We ran GGA-PBEsol on Te2SnO6 (P21/c) (on the lattice of Te2TiO6) and found that its calculated VBM–CBM gap is 3.67 eV.
We ran HSE06+D3(BJ) on a sheet of BiTeCl (+0.8% uniaxial strain along a shortest lattice vector) (remark: doubtful) and found that its conduction band minimum below the vacuum level is 3.90 eV.
When ScAlP2 (P3m1) is calculated with GGA-PBE, the enthalpy of formation is -0.76 eV atom⁻¹.
When LiNbO3 (P4mm) is calculated with GGA-PBE, the atomic volume is 12.9 Å^3/atom. In the lab, LiNbO3 (R3c) shows a volume of 10.55 Å³/atom (diffraction).